DFT results

| Formula | Symmetry | System | Theory | Result | measured |
|---|---|---|---|---|---|
| WMoN | I-4m2 | on the lattice of TiMoN | DFT (PBEsol) | resistivity times mean free path, ρλ (along c) 10.45 10⁻¹⁶ Ω m² | - |
| TiCuAl<sub>2</sub> | P-6m2 | - | DFT (PBE) | calculated band gap 0.0 eV | - |
| zinc-blende BSb | - | - | PBEsol on HSE06 bands with spin–orbit coupling | electron mobility at 300 K (mean over directions) 377.3 cm²/(V s); hole mobility at 300 K (mean over directions) 1858 cm²/(V s) | - |
| D022 NbAl<sub>3</sub> | I4/mmm | +1% uniaxial strain along [110] | PET-MAD-S 1.6 (machine-learned potential) | energy relative to the unstrained cell 1.388 meV/atom; uniaxial stress, positive in tension 2.735 GPa | - |
| NaMgAs | P4/nmm | - | PET-OMAD-S+D3(BJ) (machine-learned potential) | mean lattice thermal conductivity at 300 K 3.346 W/(m K); lattice thermal conductivity across the c axis at 300 K 3.918 W/(m K); lattice thermal conductivity along the c axis at 300 K 2.202 W/(m K); mean lattice thermal conductivity at 300 K with a single isotope of each element 3.415 W/(m K) | - |
| CaGaSnH | P3m1 | on the lattice of CaGaGeH | DFT (PBE) | density of states within about 0.2 eV of the Fermi level 0.028 states/eV per atom | - |
| CuAu-type In<sub>0.5</sub>Ga<sub>0.5</sub>P | - | +2% biaxial strain in the (001) plane, other dimensions held | rSCAN | mean electron effective mass 0.09 m_e | In0.5Ga0.5P (alloy, F-43m): electron mass = 0.092 m_e (film, optically detected cyclotron resonance) |
| LaRh<sub>2</sub>B<sub>2</sub>C | I4/mmm | - | BLYP | density of states within about 0.2 eV of the Fermi level 0.366 states/eV per atom | - |